Calculated properties

We ran r²SCAN on CuAu$_{3}$Ga$_{2}$ in Pmmn and found that its volume is 16.4 Å³ per atom. When CsCaI2Br in P4/mmm is calculated with r²SCAN+rVV10, the volume is 42.4 Å³ per atom. We ran r²SCAN+rVV10 on AgBr$_{2}$ in C2/m and found that its volume is 27.2 Å³ per atom. We ran r²SCAN on WPd$_{12}$Al$_{3}$ in P4/mmm and found that its volume is 14.6 Å³ per atom. When EuNiAs$_{2}$ in Cmcm is calculated with r²SCAN, the volume is 19.2 Å³ per atom. We ran r²SCAN on YScAu$_{2}$ in Amm2 and found that its volume is 21.9 Å³ per atom. We ran r²SCAN on La3Ag2In in P-3m1 and found that its volume is 29.0 Å³ per atom. We ran r²SCAN on HfZrIr4Zn2 in P4/mmm and found that its volume is 15.5 Å³ per atom. When YRh$_{3}$As in I4mm is calculated with r²SCAN, the volume is 17.2 Å³ per atom. We ran r²SCAN on Nb$_{5}$VRu$_{6}$ in Immm and found that its volume is 15.3 Å³ per atom. We ran r²SCAN+U+rVV10 on V(SO$_{4}$)$_{2}$ in C2/m and found that its volume is 12.4 Å³ per atom. When BaMg$_{5}$Ge$_{2}$ in Immm is calculated with r²SCAN, the volume is 24.3 Å³ per atom. We ran r²SCAN+rVV10 on Tl2PbIn2I6 in C2/m and found that its volume is 42.6 Å³ per atom. We ran r²SCAN+rVV10 on Rb$_{2}$ErInBr$_{6}$ in P2$_{1}$/c and found that its volume is 36.0 Å³ per atom. We ran r²SCAN+rVV10 on AmOBr$_{3}$ in C2/m and found that its volume is 27.2 Å³ per atom. When Ce5NdN6 in C2/m is calculated with r²SCAN, the volume is 16.5 Å³ per atom. When Ni2PdPt in P4/mmm is calculated with r²SCAN, the volume is 13.0 Å³ per atom. When Ag2TaSe4 in P-42m is calculated with r²SCAN+rVV10, the volume is 28.3 Å³ per atom. We ran r²SCAN on Sc$_{4}$Ni$_{2}$GaGe$_{4}$ in C2/m and found that its volume is 16.7 Å³ per atom. When NaRhTe$_{2}$ in P$\bar{3}$m1 is calculated with r²SCAN+rVV10, the volume is 24.7 Å³ per atom. When Y$_{5}$Zr in Cm is calculated with r²SCAN, the volume is 31.5 Å³ per atom. We ran r²SCAN+rVV10 on Tl$_{2}$AgSbBr$_{6}$ in P2$_{1}$/c and found that its volume is 31.3 Å³ per atom. When K$_{3}$CdPu$_{2}$O$_{9}$ in P$\bar{3}$m1 is calculated with r²SCAN, the volume is 15.1 Å³ per atom. We ran r²SCAN+U on Co$_{2}$As$_{2}$O$_{7}$ in Cm and found that its volume is 11.9 Å³ per atom. When Co2As2O7 (P-1) is measured, the volume is 11.81 Å³/atom (295 K, diffraction).